DFT results

[DFT (r2SCAN)] Mn2AlSi (manganese aluminum silicide) [I4/mmm], spins alternating (100) planes: density of states within about 0.4 eV of the Fermi level = 0.481 states/eV per atom, largest spin moment on one atom = 3.157 μB, energy relative to the ferromagnetic start = -1.77 meV per Mn atom
[DFT (PBEsol)] intermetallic YCo3 [R-3m], +2.4% uniaxial strain along [0001], other dimensions held: density of states within about 0.4 eV of the Fermi level = 1.326 states/eV per atom, spin polarisation near the Fermi level = -57.96 %, largest spin moment on one atom = 1.457 μB, energy relative to the unstrained cell = 5.296 meV/atom, uniaxial stress, positive in tension = 5.354 GPa [measured: unstrained YCo3 (R-3m): ordered moment = 0.4 μB (single crystal, for Co, polarised neutron diffraction)]
[DFT (r2SCAN)] intermetallic UPb3 [P4/mmm]: density of states within about 0.4 eV of the Fermi level = 0.699 states/eV per atom, largest spin moment on one atom = 2.763 μB [measured: UPb3 (Pm-3m): ordered moment = 1.7 μB (polycrystal, for U, 4.2 K, powder neutron diffraction)]
[optB88-vdW] intermetallic Au2Cu [Fmmm], I4/mmm order: density of states within about 0.4 eV of the Fermi level = 0.276 states/eV per atom
[DFT (r2SCAN)] ullmannite-type PdSbSe: density of states within about 0.4 eV of the Fermi level = 0.399 states/eV per atom
[PBEsol+D3(BJ)] intermetallic Ca2In [Pnma]: density of states within about 0.4 eV of the Fermi level = 0.809 states/eV per atom
[DFT (PBEsol)] intermetallic Ti2Co4GaAl [P4/mmm], P4/mmm order with 67% unlike pairs: density of states within about 0.4 eV of the Fermi level = 0.723 states/eV per atom, spin polarisation near the Fermi level = 16.60 %, largest spin moment on one atom = 0.356 μB, energy relative to the P4/mmm order with 100% unlike pairs = 84.44 meV/atom
[HSE12s] intermetallic Ti4NbW3Cu4 [P-1], at 5 GPa: density of states within about 0.4 eV of the Fermi level = 0.513 states/eV per atom
[hybrid DFT (HSE06)] MnFe8Ni3 [Pmmm], at 2.5 GPa: density of states within about 0.4 eV of the Fermi level = 0.281 states/eV per atom, spin polarisation near the Fermi level = -14.17 %, largest spin moment on one atom = 3.913 μB
[DFT (PBEsol)] intermetallic Nb3Fe2Ni [I4/mmm], on the lattice of Hf3Fe2Ni: density of states within about 0.4 eV of the Fermi level = 1.161 states/eV per atom, spin polarisation near the Fermi level = 24.98 %, largest spin moment on one atom = 1.443 μB
[DFT (r2SCAN)] intermetallic Cu5Al6 [Immm], on the lattice of Pt5Al6: density of states within about 0.4 eV of the Fermi level = 0.284 states/eV per atom
[DFT (PBEsol)] intermetallic MgLaPtIn3 [Pmma], -4.5% biaxial strain in the (001) plane: density of states within about 0.4 eV of the Fermi level = 0.356 states/eV per atom, energy relative to the unstrained cell = 50.90 meV/atom, mean in-plane stress, positive in tension = -8.053 GPa
[hybrid DFT (HSE06)] Au3InSb2 (gold indium antimonide) [Cmcm], +2% uniaxial strain along [100]: density of states within about 0.4 eV of the Fermi level = 0.310 states/eV per atom
[TASK] Co12PdRu3 [P-6m2]: density of states within about 0.4 eV of the Fermi level = 0.865 states/eV per atom, spin polarisation near the Fermi level = -45.09 %, largest spin moment on one atom = 1.932 μB
[DFT (r2SCAN)] Sn8Ge3C5 [Pm]: density of states within about 0.4 eV of the Fermi level = 0.262 states/eV per atom
[DFT (r2SCAN)] intermetallic Mn3FeCo2Ni6 [Pmm2], -1% biaxial strain in the (001) plane (remark: doubtful: it relaxed to a cell whose proportions differ from the given one's by over 8%): density of states within about 0.4 eV of the Fermi level = 0.593 states/eV per atom, spin polarisation near the Fermi level = -49.42 %, largest spin moment on one atom = 3.605 μB, energy relative to the unstrained cell = 3.090 meV/atom, mean in-plane stress, positive in tension = -3.865 GPa
[hybrid DFT (HSE06)] Hf2Te [C2/m], +3% biaxial strain in the (001) plane: density of states within about 0.4 eV of the Fermi level = 0.471 states/eV per atom, energy relative to the unstrained cell = 21.68 meV/atom, mean in-plane stress, positive in tension = 4.506 GPa
[BEEF-vdW] Y3NiLiCuAl3 [P-62c]: density of states within about 0.4 eV of the Fermi level = 0.794 states/eV per atom
[hybrid DFT (HSE06)] Sn3Pt2IrRu3Ti3 [Imm2], +2.25% uniaxial strain along [100] (remark: doubtful: the average over energy may be far from the value at the Fermi level itself, and can even change the other way): density of states within about 0.4 eV of the Fermi level = 0.226 states/eV per atom
[DFT (PBEsol)] intermetallic Rh2Ir4In7Sn [Pm]: density of states within about 0.4 eV of the Fermi level = 0.614 states/eV per atom
[BEEF-vdW] bilayer nickelate La326: density of states within about 0.4 eV of the Fermi level = 0.477 states/eV per atom
[DFT (PBEsol)] Cu2HgSnS4 (copper mercury tin sulfide) [Aem2]: density of states within about 0.4 eV of the Fermi level = 0.257 states/eV per atom
[DFT (PBEsol)] Mn3Pt5 [P2/m]: density of states within about 0.4 eV of the Fermi level = 0.683 states/eV per atom, largest spin moment on one atom = 3.611 μB
[MVS] intermetallic PdGa5 [I4/mcm], +6.75% shear strain between [110] and [001]: density of states within about 0.4 eV of the Fermi level = 0.244 states/eV per atom